According to HSE06, HfMg2GeO6 (space group R3) (+2.4% uniaxial strain parallel to [0001]) has a mean transverse strain of -0.404 %.
According to MACE-MPA-0 (machine-learned potential), Zr2In2Se3S3 (space group Pm) has a volume of 24.4 Å³ per atom.
According to HSE06, Sn3AsO4F3 (space group R3) has a volume of 19.3 Å³ per atom.
At the TPSS level, NiCo3 (space group P6_3/mmc) shows a volume of 10.5 Å³ per atom.
According to HSE06+D3, CSe2 (space group P42/mnm) has a mean electron mass of 1.23 electron masses.
At the r2SCAN+D3(BJ) level, GaTlSTe (space group P3m1) shows an energy of formation of -0.31 eV per atom.
According to HSE06, FeTa7 (space group Im-3m) (remark: without LO-TO splitting) has a top optical phonon of 199 cm⁻¹.
According to B3PW91, ordered Si0.5Ge0.25Sn0.25 (space group Pmm2) (+4.5% biaxial strain parallel to (001), zero out-of-plane strain) (remark: doubtful) has a calculated band gap of 0.86 eV.
At the rVV10 level, C2H7N3S2 (space group P-1) (at 2 gigapascals) (remark: doubtful: the cell isn't fully relaxed) shows a mean electron mass of 1.69 electron masses.
At the r2SCAN level, ZnTe (zinc telluride) (+3.6% [110]/[001] shear strain) shows a hole mass (harmonic mean over directions) of 0.244 m_e, an energy relative to the unstrained cell of 3.892 meV/atom and a shear stress of 1.208 GPa. When unstrained ZnTe (F-43m) is measured, the hole mass is 0.6 m_e (300 K).
According to LC-ωPBE, Ga2MnS2Se2 (space group P1) has a volume of 23.0 Å³ per atom.
At the mBEEF level, IrRh7 (space group Fm-3m) shows a density of states within about 0.2 eV of the Fermi level of 1.156 states/eV per atom.
According to r2SCAN+rVV10, Mo4S2Se5Te (space group P3m1) has an energy of formation of -0.74 eV per atom.
At the DSH level, GaBN2 (space group P-6m2) (at 3 gigapascals) shows a calculated smallest direct gap of 3.691 eV.
According to PBEsol+D3, 3R-calcium digermanide has a volume of 23.0 Å³ per atom.
According to PBEsol, Hg4CdMgP4 (space group C2/m) has an energy of formation of 0.12 eV per atom.
According to AM05, Ti3Sn (space group Cmcm) (-4.5% biaxial strain in the (001) plane, other dimensions held) has a calculated band gap of 0.00 eV.
According to PET-OMat-S (machine-learned potential), Ag4Cu4Ir (space group I4/mmm) has a lowest optical phonon at the zone centre (negative if imaginary) of 69.60 cm⁻¹.
According to r2SCAN, V4S2Te3Se3 (space group Pm) has a net moment of 0.33 μB per atom.
According to MACE-MPA-0+D3(BJ) (machine-learned potential), C6H11NO2 (space group Pna21) (remark: doubtful: it relaxed to a cell whose proportions differ from the given one's by over 8%) has a volume of 8.8 Å³ per atom.
According to r2SCAN, BaSrMg2Si2 (space group P4mm) (-2.4% uniaxial strain along [100]) has a volume of 26.8 Å³ per atom.
At the HSEsol level, Sn6AuCo3 (space group R-3m) shows a density of states within about 0.2 eV of the Fermi level of 0.340 states/eV per atom.
At the LDA level, MnN (manganese mononitride) (space group I4/mmm) ((001) plane strained biaxially by -1%) shows a density of states within about 0.4 eV of the Fermi level of 0.818 states/eV per atom, a largest spin moment on one atom of 2.257 μB, a magnetocrystalline anisotropy (positive for an easy axis) of 0.121 meV/atom, a magnetocrystalline anisotropy per volume (positive for an easy axis) of 2.444 MJ/m³, an orbital moment of the most magnetic element of -0.003 μB and an energy relative to the unstrained cell of 3.081 meV/atom. In experiments on unstrained MnN (theta-MnN, tetragonally distorted NaCl type, I4/mmm), the ordered moment is 3.3 μB (for Mn, 300 K, neutron powder diffraction).
At the r2SCAN level, SnZrLaKO6 (space group P-42c) shows a mean electron mass of 0.57 electron masses.